DFT results

In experiments on CuCrO2 (R-3m), the smallest direct gap is 3.24 eV (powder, 295 K, diffuse reflectance). HSE06 predicts that copper(I) chromite in R-3m, #166 has a theoretical smallest direct gap of 3.53 eV, a ρ of 5.61 g/cm³ and an energy relative to competing phases of -61 meV atom⁻¹.

r2SCAN+U predicts that CuCd2O3 in Immm has a theoretical smallest direct gap of 1.05 eV.